First-principles data

## rhombohedral silver fulminate (AgNCO)
r2SCAN results
lattice constant a: 15.57 Å
lattice constant c: 5.674 Å
lab value: a = 15.39, c = 5.713 Å (diffraction)

## monoclinic TaZr$_{2}$HfSe$_{8}$ in #12, neutral vacant Se site ($\mathrm{Va_{Se}}$) (site 1 of 4), 24 atoms/cell
r2SCAN results
density of states within about 0.4 eV of the Fermi level: 0.306 states/eV per atom